DFT results

1. CdS (R3m): HSE06+D3 formation energy per atom -0.7 eV atom⁻¹; vs expt.: CdS (greenockite, P63mc): formation enthalpy -161.9 kJ/mol, or -0.839 eV/atom (298.15 K)
2. Tm2Cd5Zn2 (C2/m, #12): r2SCAN mean atomic volume 21 Å^3/atom
3. Pb6MoO6(BO3)2 (Cmcm): HSE06 calculated direct gap E_g^dir 3.00 eV
4. Cu2Sn3S7 (P6_3, #173): r2SCAN net magnetic moment μ 0.0 μB/atom
5. Li3PdH3 (P4/mmm): r2SCAN mean atomic volume 9 Å^3/atom
6. NaCa2N (P-3m1, #164): r2SCAN electrical resistivity at 300 K 7 μΩ cm
7. YNiGa (Pnma): r2SCAN width of the hyperbolic energy window 0.00 eV, chroma C* 7, lightness L* 77, redness (a*) 3, b* 7, minimum principal-axis plasma energy ħω_p,min 2.86 eV
8. BeGa2O4 (Fd-3m, #227): r2SCAN electron DOS mass 0.35 m₀, electron effective mass in the lightest direction 0.35 m₀, maximum directional electron effective mass 0.35 m₀, energy separation to the next conduction band at the CBM 2.02 eV, hole DOS mass 17.82 m₀, effective hole mass m_h* along the direction of smallest mass 3.50 m₀
9. SbAsO3 (C2/c): r2SCAN+rVV10 mean atomic volume 16 Å^3/atom; vs expt.: SbAsO3 (P21/c): volume 16.22 Å³/atom (diffraction)
10. Cu3TaPdTe4 (P-43m, #215): r2SCAN mass density 7.38 g/cm³, energy above the lowest-energy combination of other phases 143 meV atom⁻¹, E_coh per atom 3.83 eV atom⁻¹
11. CsGeVO4 (P3m1, #156), gap: G0W0: the Bethe-Salpeter equation (on r2SCAN's bands, from G0W0's gap) calculated lowest dipole-allowed excitonic transition energy (using the G_0W_0 gap) 3.75 eV
12. TlAlO2 (R-3c): r2SCAN mean atomic volume 15 Å^3/atom; vs expt.: TlAlO2 (R-3m): volume 14.90 Å³/atom (diffraction)
13. Mg2ThSiN4 (I-42m, #121): r2SCAN formation energy per atom -1.3 eV atom⁻¹
14. RbAgBi2O4 (C2/m): r2SCAN (remark: without LO-TO splitting) highest optical phonon frequency at Γ 575 cm⁻¹
15. LiNiZn (Imm2): PBEsol intrinsic (phonon-limited) resistivity along the easy transport direction at 300 K 6.10 μΩ cm, ratio of the resistivity along the least conductive direction to that along the most conductive 1.58, phonon contribution to the electrical resistivity at 77 K (Ziman formula) 1.01 μΩ cm, temperature coefficient of the phonon-limited resistivity at 300 K 0.38 % per K, τ_Drude(300 K) 23.1 fs, Drude plasma frequency ω_p from PBEsol 5.44 eV
16. CuSeCl (C2/m, #12): r2SCAN+rVV10 mass density 4.29 g/cm³, E_coh per atom 3.09 eV atom⁻¹, DOS at E_F 0.461 per eV per atom